CuInTe2 in R3m by PBEsol -> volume 29.5 Å³ per atom; vs expt.: CuInTe2 (I-42d): volume = 29.33 Å³/atom (diffraction)
Rb4PtAs2 in C2/m by MACE-MPA-0 (machine-learned potential) -> volume 41.3 Å³ per atom
Mg4ScZn5 in P4/mmm by MACE-MPA-0 (machine-learned potential) -> volume 17.9 Å³ per atom
γ-cuprous chloride by PBEsol -> volume 18.5 Å³ per atom; vs expt.: volume = 19.90 Å³/atom (diffraction)
Cs6Sn2BiSb5 in P1 by PET-MAD-S 1.6 (machine-learned potential) -> volume 45.6 Å³ per atom
Zr3NbC2N2 in P-6m2 by r²SCAN+D3(BJ) -> volume 11.9 Å³ per atom
HfPd2 in I4/mmm by MACE-MPA-0 (machine-learned potential) -> volume 17.4 Å³ per atom
Na4Lu4Se5S3 in Cm by r²SCAN -> volume 23.5 Å³ per atom
Mg4Zn2CoNiF16 in P-1 by r²SCAN -> volume 11.1 Å³ per atom
SrIrO4 in C2/c by PBEsol -> volume 14.7 Å³ per atom
CsKPdH4 in I-4m2 by PET-MAD-S 1.6 (machine-learned potential) -> volume 22.1 Å³ per atom
Co2TiSnO6 in R3 by PBEsol -> volume 10.6 Å³ per atom
Ta3W3Mo2 in Immm by r²SCAN -> volume 16.5 Å³ per atom
Cs4RuO4 in C2/m by r²SCAN -> volume 24.7 Å³ per atom
Pb4MgTe3Se2 in I4mm by r²SCAN -> volume 31.7 Å³ per atom
W2Ru4IrPt in Amm2 by MACE-MPA-0 (machine-learned potential) -> volume 14.6 Å³ per atom